First-principles data

compound, space group, functional, remark, bulk modulus [GPa], expt.
Cd2Cs2PbSe4, No. 12, PET-OMAD-S+D3(BJ) (machine-learned potential), -, 30, -
Ge4Si5Sn, No. 5, GFN1-xTB (tight binding), -, 79, -
O6PbSnTi2, No. 38, N12, -, 70, -
Al2Ca2F2GeO8Si, No. 5, DFT-PBEsol, -, 123, -
W2RuIr, C2/m, PET-OMAD-S (machine-learned potential), -, 318, -
hexagonal tungsten mononitride, No. 187, PET-MAD-S 1.6 (machine-learned potential), -, 350, bulk modulus = 383 GPa
In3S5SeY3, No. 8, PET-OMat-S (machine-learned potential), "doubtful: the cells may differ in a second way, such as a distortion that only some of them made, so their differences needn't come from the stated change", 19, -
Hf4N4Nb3Ta, No. 107, DFT-PBEsol, -, 227, -
Cu2GaY2, No. 15, MACE-MPA-0 (machine-learned potential), -, 73, -
AuCdCs2O, No. 11, SevenNet-0 (machine-learned potential), doubtful: it relaxed to a cell whose proportions differ from the given one's by over 8%, 17, -
KNa2Ga3Te6, C2/m, PET-MAD-S 1.6 (machine-learned potential), -, 34, -
Ag5Pt7, No. 10, EAM (force field), -, 191, -
Si6TaTi2, No. 21, PET-OMAD-S (machine-learned potential), -, 151, -
BeZnCd8S4Te6, Pm, PET-OMat-S (machine-learned potential), -, 42, -
L12 FeNi3, No. 221, MACE-MPA-0 (machine-learned potential), -, 212, -
In2ZrF6, P-3m1, rVV10, -, 21, -